Simulation summary

BaSrMgS2I2 in Cmmm; vdW-DF-cx; mean electron effective mass: 0.43 electron masses
MoZn in I4/mmm; r²SCAN; density of states within about 0.2 eV of the Fermi level: 0.338 states/eV per atom
W2B in I4/mcm, uniaxial strain ε = -1.5% along [001]; r²SCAN; lattice constant a: 5.586 Å; lattice constant c: 4.689 Å; density: 17.18 g/cm³; mean distance to the nearest neighbour: 2.370 Å; shortest distance from B to its first shell of neighbours: 2.345 Å; longest distance from B to its first shell of neighbours: 2.383 Å [experiment: unstrained W2B (CuAl2 type (C16), I4/mcm): a = 5.56, c = 4.74 Å; unstrained W2B (I4/mcm): density 17.09 g/cm³]
VWRu2Ni4Si10 in C2; AM05; density of states within about 0.4 eV of the Fermi level: 0.326 states/eV per atom
AlGaTeSSe in Pc, applied [100]–[010] shear of +1.12%; r²SCAN; mean distance to the nearest neighbour: 2.380 Å; shortest distance from Al to its first shell of neighbours: 2.271 Å; longest distance from Al to its first shell of neighbours: 2.669 Å
Ag2HgPbS2Te2 in C2, +2% uniaxial strain along [010], other dimensions held; GGA-PBEsol; density of states within about 0.2 eV of the Fermi level: 0.274 states/eV per atom; energy relative to the unstrained cell: 1.933 meV/atom; uniaxial stress, positive in tension: 1.082 GPa
Sr2MgAl3 in Cm; HSE; density of states within about 0.2 eV of the Fermi level: 0.377 states/eV per atom
C5FeO5 in C2/c, external pressure of 3 GPa; r²SCAN+D3(BJ) (remark: doubtful); shortest distance from O to its first shell of neighbours: 1.138 Å
GeSnS2Te2 in P-3m1; r²SCAN+rVV10; lattice constant a: 3.747 Å; lattice constant c: 12.46 Å; density: 5.599 g/cm³; mean distance to the nearest neighbour: 2.712 Å
Fe5Sn in Cmmm; GGA-PBEsol; volume: 12.4 Å³ per atom
TaSn3S2Se6 in P3m1; HSE06+D3(BJ) (remark: doubtful: it includes the strain energy of another functional's geometry); formation energy: -0.55 eV per atom
Al8Pb in I4/mmm; r²SCAN; density: 4.369 g/cm³; mean distance to the nearest neighbour: 2.786 Å
FePd4Ni4 in C2/m, +2% (100) biaxial strain; r²SCAN; density of states within about 0.2 eV of the Fermi level: 0.915 states/eV per atom; spin polarisation near the Fermi level: -76.02 %; largest spin moment on one atom: 3.482 μB; energy relative to the unstrained cell: 10.29 meV/atom; mean in-plane stress, positive in tension: 6.262 GPa
BiO2 in P42/mnm, initial structure: rutile; GGA-PBEsol; theoretical band gap: 0.00 eV [experiment: BiO2 (C2/c): optical gap 2.0 eV (at an unstated temperature)]
TiV2Mn in Fm-3m; MACE-MPA-0 (machine-learned potential); lowest optical phonon at the zone centre (negative if imaginary): 180.1 cm⁻¹
Pt7In in Fm-3m; rSCAN (remark: doubtful: it includes the strain energy of another functional's geometry); formation energy: -0.22 eV per atom
MgAg5Al4 in P4/mmm; DFT-LDA (remark: doubtful: it relaxed to a cell whose proportions differ from the given one's by over 8%); volume: 15.8 Å³ per atom
α-ThSi2-type LaSi2 in I41/amd; r²SCAN (remark: without LO-TO splitting); highest zone-center phonon frequency: 416 cm⁻¹
InSbF6 in R-3; DSH; theoretical smallest direct gap: 6.551 eV
γ-MoNi3, +2.4% (001) biaxial strain; HSEsol; density of states within about 0.2 eV of the Fermi level: 0.449 states/eV per atom; energy relative to the unstrained cell: 17.76 meV/atom; mean in-plane stress, positive in tension: 10.52 GPa
NpP in P63/mmc; GGA-PBEsol; bulk modulus: 87 GPa
PbGe2Si5 in Pmm2; r²SCAN (remark: doubtful: the k-mesh, or the interpolation on it, may be too coarse); refractive index at 589 nm: 4.673
Ba3NiO4 in R-3c, uniaxial strain ε = -1% along [0001]; HSE; theoretical band gap: 3.47 eV
scheelite-type BaWO4, C2/c starting geometry; PET-OMAD-S (machine-learned potential) (remark: doubtful: a label or description may not fit the structure that was computed); volume: 16.5 Å³ per atom
CaFePdGe2 in I-4m2; PET-OMat-S (machine-learned potential) (remark: not the ground state); formation energy: -0.49 eV per atom
Ni3Al5 in C2/m; EAM (force field); bulk modulus: 137 GPa
V4Ni3 in P6/mmm; r²SCAN; volume: 11.9 Å³ per atom
Fe3Pd8 in C2/m; DFT-LDA; net magnetic moment: 1.07 μB per atom
Hf3Pt2NiSi3 in P3m1; r²SCAN; bulk modulus: 172 GPa
BaOsPtO6 in P-31c; r²SCAN (remark: doubtful); formation energy: -1.45 eV per atom
Ti2Sn3S5Se5 in Cm; TASK; mean electron effective mass: 1.07 electron masses
Hf3Mn2Co2 in C2/m; BEEF-vdW; net magnetic moment: 0.98 μB per atom